## ReSSe (space group P$\bar{6}$m2)
GGA-PBE results
remark: doubtful: it includes the strain energy of another functional's geometry
heat of formation: -0.15 eV atom⁻¹

## rock-salt yttrium monosulfide
GGA-PBEsol results
bulk modulus B$_0$: 104 GPa
observed: bulk modulus = 93 GPa (powder, high-pressure energy-dispersive XRD)

## K$_2$CuFeCl$_6$ (space group P4/mmm)
GGA-PBEsol results
remark: doubtful: it includes the strain energy of another functional's geometry
heat of formation: -1.19 eV atom⁻¹

## MnCoPd3Ni3 (space group P4mm), -1% uniaxial strain along [001]
GGA-PBE results
atomic volume: 13.0 A^3/atom

## B$_5$N$_2$As$_3$ (space group Imm2), 12 GPa
GFN1-xTB (tight binding) results
computed bandgap: 1.23 eV

## cubic boron arsenide
r²SCAN+rVV10 results
bulk modulus B$_0$: 143 GPa
observed: bulk modulus = 148 GPa (zinc blende)

## InB2N3 (space group P63/mmc)
r²SCAN results
density of states N(E) averaged over approximately E$_F$ ± 0.4 eV: 0.107 states/eV per atom

## cristobalite-type germanium dioxide (space group P4$_1$2$_1$2)
GGA-PBEsol results
atomic volume: 14.9 A^3/atom
observed: GeO2 (P42/mnm): volume = 9.26 Å³/atom (diffraction)

## HfZrMo$_4$N$_6$ (space group P312), biaxial ε$_∥$ = +1%, (0001) plane
r²SCAN+SOC results
computed bandgap: 0.00 eV

## KScTi$_2$O$_6$ (space group P4/mmm)
r²SCAN results
atomic volume: 11.3 A^3/atom

## phosphorus, ultrathin sheet, +1.6% in-plane biaxial strain
GGA-PBE results
remark: without LO-TO splitting
ω$_{max}$(Γ): 447 cm⁻¹

## H$_2$InFeS$_4$ (space group Pm)
LDA results
atomic volume: 15.9 A^3/atom

## BaSrZr$_2$O$_6$ (space group Amm2), biaxially strained by +1% in the (001) plane, cell otherwise fixed
GGA-PBEsol results
remark: doubtful
hole eff. mass (directional harmonic avg.): 1.287 mₑ

## Ga2PAs (space group Cm)
GGA-PBE results
computed minimum vertical band gap: 0.738 eV
observed: GaP0.5As0.5 (alloy, F-43m): smallest direct gap = 2.04 eV (polycrystal, 1e+17 carriers per cm³, 300 K, electroreflectance)

## LiBaGaP$_2$ (space group I$\bar{4}$m2), uniaxially strained by +2% along [001]
GLLB-SC results
hole eff. mass (directional harmonic avg.): 0.327 mₑ

## Ga$_6$SbBi$_5$ (space group Cm), uniaxially strained by -4.5% along [010]
GGA-PBEsol results
remark: doubtful
E$_{strain}$: 12.87 meV/atom

## demicheleite-(Br) (bismuth sulfobromide)
r²SCAN+D3(BJ) results
cell parameter a: 8.236 Å
b: 4.059 Å
c-axis length: 9.856 Å
density: 6.469 g/cm3
average nearest-neighbor distance: 2.748 Å
shortest bond length from S to its first coordination sphere: 2.606 Å
observed: a = 8.155, b = 4.064, c = 9.86 Å (powder X-ray diffraction, on the paper's own axes), density = 6.83 g/cm³ (298 K, X-ray)

## HfZrVN3 (space group P3m1)
LDA results
remark: doubtful
density of states N(E) averaged over approximately E$_F$ ± 0.2 eV: 0.500 states/eV per atom

## LaScAl$_2$O$_6$ (space group P2$_1$/c), using the LuScAl$_2$O$_6$ cell parameters
PBEsol0 results
computed bandgap: 5.92 eV

## TiVO$_4$ (space group Pmn2$_1$), biaxial ε$_∥$ = +0.5%, (001) plane
GGA-PBEsol results
distance from Ti to its farthest first-shell neighbor: 2.036 Å
out-of-plane strain normal to (001): -0.614 %

## zirconium silicon telluride, ultrathin sheet
r²SCAN results
WF: 4.83 eV

## PbIBr (space group P4/nmm)
HSE06@PBE results
computed bandgap: 2.21 eV

## ScMn3ZnO8 (space group P63mc)
PBE+U results
magnetic moment per atom: 0.77 Bohr magnetons per atom

## NbSiC$_2$ (space group P$\bar{4}$m2)
GGA-PBE results
heat of formation: 0.21 eV atom⁻¹

## YAl$_3$Ga$_2$N$_6$ (space group P3m1), biaxial ε$_∥$ = -3.6%, (0001) plane
GGA-PBEsol results
lowest optical-branch frequency at the BZ center (negative for an imaginary mode): 56.29 cm⁻¹

## NaNb$_4$O$_5$F (space group P4/mmm)
SevenNet-l3i5 (machine-learned potential) results
heat of formation: -2.21 eV atom⁻¹

## WMoN$_2$ (space group Cc), biaxial ε$_∥$ = +1%, (010) plane
TPSS results
computed bandgap: 0.00 eV

## KBiTi$_2$O$_6$ (space group Pmm2)
r²SCAN results
computed minimum vertical band gap: 3.298 eV
observed: K0.5Bi0.5TiO3 (alloy, P4mm): optical gap = 3.01 eV (ceramic, direct, UV-visible)

## Ga$_3$PAs$_2$ (space group P3m1), using the In$_3$PAs$_2$ cell parameters
GFN1-xTB (tight binding) results
Hill shear modulus: 23.72 GPa
VRH Young's modulus: 54.98 GPa
elastic constant C$_{11}$: 59.44 GPa
elastic constant C$_{12}$: 12.44 GPa
elastic constant C$_{13}$: 8.65 GPa
elastic constant C$_{33}$: 63.42 GPa

## W$_2$MoN$_3$ (space group P$\bar{6}$m2), biaxial ε$_∥$ = -1%, (0001) plane
GGA-PBEsol results
remark: without LO-TO splitting
ω$_{max}$(Γ): 518 cm⁻¹

## RbCuTiN$_2$ (space group P$\bar{4}$m2)
GGA-PBE results
hole eff. mass (directional harmonic avg.): 1.470 mₑ

## ScBiFe$_2$O$_6$ (space group R3)
GGA-PBE results
remark: not the ground state
magnetic moment per atom: 1.00 Bohr magnetons per atom